{"formula": "NaLaTi₂O₆", "sg": "Pmm2", "xc": "MACE-MPA-0 (machine-learned potential)", "remark": "without LO-TO splitting", "ω_max(Γ) [cm^-1]": 782}
{"formula": "InGaO₃", "sg": "R3c", "case": "-0.8% strain applied along the [112̄0] axis", "xc": "DFT-PBEsol", "remark": "without LO-TO splitting", "ω_max(Γ) [cm^-1]": 635}
{"formula": "CaCd₂ZnO₄", "sg": "Pm", "case": "ordered Pm structure with 62% unlike-atom pairs", "xc": "MACE-MPA-0 (machine-learned potential)", "total energy with respect to the Pm configuration with 46% unlike-atom pairs [meV/atom]": 3.439}
{"formula": "wurtzite CdS", "sg": "P6₃mc", "case": "shear strain of +2.25% between the [112̄0] and [0001] directions", "xc": "DFT (LDA)", "directionally averaged hole effective mass (harmonic mean) [m₀]": 0.296, "energy relative to the unstrained structure [meV/atom]": 0.593, "shear component of the stress tensor [GPa]": 0.354, "experiment": "unstrained CdS (P63mc): hole mass 0.8 m_e (300 K)"}
{"formula": "CoPtAl₂", "sg": "P4/mmm", "xc": "MACE-MPA-0 (machine-learned potential)", "cell volume per atom [Å3/atom]": 13}
{"formula": "stannite-type Ag₂ZnSnS₄", "case": "ε_biax = +1.6% in the (100) plane", "xc": "DFT-PBEsol", "cell volume per atom [Å3/atom]": 22}
{"formula": "SnGe", "sg": "R-3m", "xc": "RPBE", "remark": "doubtful: it includes the strain energy of another functional's geometry", "heat of formation [eV atom⁻¹]": 0.1}
{"formula": "LaAg3Si2", "sg": "P6/mmm", "xc": "rSCAN", "remark": "doubtful: it includes the strain energy of another functional's geometry", "heat of formation [eV atom⁻¹]": -0.1}
{"formula": "TiHf₂TaO₈", "sg": "Pmmm", "xc": "AM05", "remark": "doubtful", "average DOS within approximately ±0.4 eV of the Fermi level [states/eV per atom]": 0.309}
{"formula": "Na₂CuClBr₂", "sg": "P3m1", "xc": "PET-OMAD-S (machine-learned potential)", "lowest zone-center optical phonon frequency (negative if imaginary) [cm^-1]": -43.35}
{"formula": "Ti₃Ta₂Cu₅", "sg": "P3m1", "xc": "EAM (force field)", "remark": "without LO-TO splitting", "ω_max(Γ) [cm^-1]": 269}
{"formula": "TiSi₂O₆", "sg": "C222", "case": "ε_biax = -2.4% in the (100) plane", "xc": "PET-MAD-S 1.6+D3(BJ) (machine-learned potential)", "energy relative to the unstrained structure [meV/atom]": 8.218, "mean in-plane stress (negative in compression) [GPa]": -3.480}
{"formula": "MoFeCuZn", "sg": "P4mm", "xc": "DFT-PBEsol", "magnetic moment per atom [μB per atom]": 0.6}
{"formula": "3C-SiC", "case": "ε_biax = -1% in the (001) plane", "xc": "GW (G0W0 from LDA)", "theoretical E_g (direct) [eV]": 5.690, "experiment": "unstrained SiC (cubic, F-43m): smallest direct gap 6.0 eV (300 K)"}
{"formula": "CuAlTi₂O₆", "sg": "R3", "case": "ε_biax = -2.25% in the (0001) plane", "xc": "PET-MAD-S 1.6 (machine-learned potential)", "energy relative to the unstrained structure [meV/atom]": 14.57, "mean in-plane stress (negative in compression) [GPa]": -10.68}
{"formula": "c-HfO₂", "xc": "DFT (r2SCAN)", "static dielectric constant κ": 35, "experiment": "static permittivity 22 (single crystal, 298 K, stabilized with 15% yttria)"}
{"formula": "NaBaNbBiO₆", "sg": "F4̄3m", "xc": "MACE-MPA-0 (machine-learned potential)", "heat of formation [eV atom⁻¹]": -2.2}
{"formula": "AuBe5-type ZrNi₅", "case": "ε_biax = +1.2% in the (111) plane", "xc": "DFT-PBE", "theoretical bandgap energy [eV]": 0.0, "experiment": "unstrained ZrNi5 (AuBe5 type, F-43m): band gap 0 eV (a metal, no gap)"}
{"formula": "HfZr2N3", "sg": "Immm", "case": "+1% biaxial strain in the (100) plane", "xc": "optB88-vdW", "average DOS within approximately ±0.2 eV of the Fermi level [states/eV per atom]": 0.326}
{"formula": "Ni2In-type Rb₂S", "xc": "PBE+D3", "cell volume per atom [Å3/atom]": 33, "experiment": "Rb2S (Fm-3m): volume 37.31 Å³/atom (diffraction)"}
{"formula": "EuCa", "sg": "P4/mmm", "xc": "DFT-PBEsol", "remark": "not the ground state", "calculated density [g/cc]": 4.053, "mean distance to the closest neighbouring atom [Å]": 3.745, "cell parameter a [Å]": 3.745, "c lattice constant [Å]": 5.608, "average distance from the Eu site to its 12 nearest neighbors [Å]": 3.820}
{"formula": "Ge₃Si₁₁", "sg": "R3m", "xc": "DFT-PBEsol", "lowest zone-center optical phonon frequency (negative if imaginary) [cm^-1]": 49.90}
{"formula": "Ba2ZrPbO6", "sg": "P4/mmm", "case": "+0.5% biaxial strain in the (110) plane", "xc": "DFT (r2SCAN)", "theoretical bandgap energy [eV]": 1.5}
{"formula": "TiPtSi", "sg": "Pnma", "case": "same cell size and shape as ZrPtSi", "xc": "DFT-PBE", "remark": "doubtful: differences from other cells or methods may come from unequal k-meshes, smearings or other settings; without LO-TO splitting", "ω_max(Γ) [cm^-1]": 362}